DFT results

Cu2MoRu intermetallic (P4/mmm), on the lattice of Ti2MoRu / r2SCAN / computed band gap 0.00 eV
RbO3Br (R3m) / HSE06@PBE / computed band gap 5.26 eV
mixed-valence perovskite AuCsI3 / PBE / computed band gap 0.41 eV; vs experimental value: optical gap = 1.31 eV (distorted perovskite, optical reflectivity)
GaAlN2 (R-3m), +1.6% uniaxial strain along [0001] / PBEsol / computed band gap 2.14 eV
In (I4/mmm), +1.5% biaxial strain in the (001) plane, other dimensions held / PBEsol / computed band gap 0.00 eV; vs experimental value: unstrained In (I4/mmm): band gap = 0 eV (a metal, no gap)
SnCdSeTe (P3m1) / HSEsol / computed band gap 0.00 eV
SiC (Cmmm), +2.25% shear strain between [010] and [100] / GFN1-xTB (tight binding) / computed band gap 0.00 eV; vs experimental value: unstrained SiC (6H, P63mc): band gap = 3.0 eV (UV-Vis-NIR transmission)
bcc V, +1.5% uniaxial strain along [001], other dimensions held / PBEsol / computed band gap 0.00 eV; vs experimental value: unstrained V (Im-3m): band gap = 0 eV (a metal, no gap)
MgPtSb (F-43m), on the lattice of YPtSb / LDA / computed band gap 0.00 eV
indium phosphide (InP), -0.75% biaxial strain in the (111) plane / PBE / computed band gap 0.68 eV; vs experimental value: unstrained InP (F-43m): band gap = 1.35 eV (300 K)
potassium lithium telluride (KLiTe) (P4/nmm), at 2 GPa / mBJ+SOC / computed band gap 3.87 eV
Li3Sb (Fm-3m), +3.6% shear strain between [001] and [110] / PBEsol+D3(BJ) / computed band gap 0.64 eV; vs experimental value: unstrained Li3Sb (β, Fm-3m): band gap = 1.25 eV
rock-salt SrSe (Fm-3m) / HSE03 / computed band gap 2.81 eV; vs experimental value: band gap = 3.81 eV (NaCl structure, 2 K, indirect, X-Gamma)
T2-Al2MgC2 (P-3m1), -2% uniaxial strain along [11-20] / LDA / computed band gap 1.67 eV
NbTiMo2 (Fm-3m) / revPBE / computed band gap 0.00 eV
galena (PbS) (Fm-3m), at 4 GPa / LDA / computed band gap 0.00 eV; vs experimental value: PbS (Fm-3m) at ambient pressure: band gap = 0.41 eV (direct)